Simulation summary

r²SCAN predicts that terbium iron garnet (Tb₃Fe₅O₁₂) has a bulk modulus B_0 of 168 GPa.

r2SCAN0 gives cubic barium stannate a ΔH_f of -2.47 eV atom⁻¹.

LAK predicts that Ruddlesden–Popper Sr3Ti2O7 in I4/mmm has a lattice parameter a of 3.928 angstrom and a c-axis lattice parameter of 20.531 angstrom. In experiments on it, a = 3.9, c = 20.4 Å (Ruddlesden-Popper).

B3LYP predicts that W in Im-3m has an elastic stiffness c33 of 537 GPa, an elastic stiffness c44 of 149 GPa and an elastic stiffness c66 of 149 GPa. Measurements on it find a C44 of 157 GPa (single crystal, 298 K).

PBE+D3 gives Cr2(SO4)3 in R-3 (remark: D3 may have made this false) an average volume per atom of 12.8 Å3/atom. In the lab, it shows a volume of 12.30 Å³/atom (diffraction).

BEEF-vdW gives Ti₂GaN in P6₃/mmc, hexagonal an average volume per atom of 13.2 Å3/atom.

optB88-vdW gives SmCrO3 in Pnma (remark: 4f moments left out) a m_spin(Cr) of 2.25 μB.

vdW-DF3-opt2 gives cubic potassium manganese fluoride a bulk modulus B_0 of 69 GPa. Measurements on it find a bulk modulus of 64.9 GPa (adiabatic).